Crystal  Space group  Case  Functional  Average volume per atom [A^3/atom]  measured
In<sub>4</sub>N<sub>3</sub>As  P3m1, No. 156  uniaxial strain ε = -1.2% along [0001]  r²SCAN  18.2  -
Ti<sub>3</sub>Si<sub>2</sub>  P4/mbm, No. 127  -  PET-OMat-S (machine-learned potential)  15.3  -
NiAs-type IrSn  -  -  HSE  19.2  volume 19.05 Å³/atom (diffraction)
Ga<sub>2</sub>AlBSb<sub>4</sub>  P-42m, No. 111  -  LDA  25.0  -
Rb<sub>2</sub>ZrClI<sub>5</sub>  I4mm, No. 107  -  HSE  43.7  -
CaLaAuCu  F-43m  -  PET-OMAD-S (machine-learned potential)  23.5  -
ordered BeZn<sub>0.5</sub>Hg<sub>0.5</sub>S<sub>2</sub>  P-42m, No. 111  -1% (001) biaxial strain  r²SCAN  18.0  -
ordered Mg<sub>0.5</sub>Cd<sub>0.5</sub>SnP<sub>2</sub>  I-4, No. 82  -  PET-OMAD-S (machine-learned potential)  24.9  -
HfBaSiO5  C2/c  -  vdW-DF  14.8  -
ordered In<sub>0.25</sub>Al<sub>0.5</sub>Ga<sub>0.25</sub>Te<sub>0.25</sub>Se<sub>0.75</sub>  Cm, No. 8  -  HSE06+D3(BJ)  26.3  -
Ru4GeSi  P4/mmm  -  r2SCAN+rVV10  14.9  -
ordered HgTe<sub>0.25</sub>Se<sub>0.75</sub>  P-43m, No. 215  -  PET-OMat-S (machine-learned potential)  32.3  -